First-principles data

BEEF-vdW predicts that Ni substituting for Mn in MnRh2Al [Fm-3m] (1 in 8) (remark: doubtful: it includes the strain energy of another functional's geometry) has a substitutional energy of 0.61 eV.
PBEsol+DMFT gives the Sb_Al defect in Ru-Al compound RuAl2 [I4/mmm] (1 of 32 replaced) a maximum long-time d-shell magnetic moment in the paramagnetic phase of 0.157 μB and a maximum equal-time d-shell moment of 1.403 μB.
r2SCAN-L gives Sc substituting for Ta in TaW4Mo [P21/m] (1 in 4) a DOS within ~0.4 eV of EF of 0.463 states/eV per atom.
r2SCAN predicts that the (110) surface of Mg4Pd5Au [P4/mmm] (9.1 Å film) has an electron work function of 4.20 eV.
Experiment gives WO3 (P21/c) a formation enthalpy of -201.45 kcal/mol (298 K, yellow form). rSCAN predicts that h-tungsten(VI) oxide [P63/mcm] (remark: doubtful: it includes the strain energy of another functional's geometry) has an enthalpy of formation of -2.28 eV atom⁻¹.
PBEsol gives Zr2IrP (zirconium iridium phosphide) [P21/m] a volume of 17.7 Å^3/atom.
BLYP gives CdSnGe2O6(010) surface [C2/c] (t_film = 10.0 Å) an E_vac − E_CBM of 3.83 eV.
LDA gives Zn7Ga3 [P-1] (remark: doubtful: it includes the strain energy of another functional's geometry) an enthalpy of formation of 0.05 eV atom⁻¹.
HSE06 gives Cs2KInF4 (cesium potassium indium fluoride) [Cm] a calculated bandgap energy of 3.94 eV.
When BaMgGe (P4/nmm) is measured, the volume is 28.42 Å³/atom (diffraction). PBEsol gives BaMgGe (barium magnesium germanide) [Cmcm] a volume of 29.6 Å^3/atom.
HISS predicts that Cd2Zn3S2Se3(11-20) surface [R3m] (t_film = 6.0 Å) has an ionization energy of 6.66 eV.
HSEsol gives a (11-20) slab of KZnSb (potassium zinc antimonide) [P-6m2] (t_film = 6.7 Å) a calculated bandgap energy of 1.25 eV.